Calculated properties

| Formula | Space group | Functional | Atomic volume [Å³/atom] | measured |
|---|---|---|---|---|
| Se | Pm-3m | PBE+D3(BJ) | 21.8 | Se (P21/c): volume = 30.13 Å³/atom (diffraction) |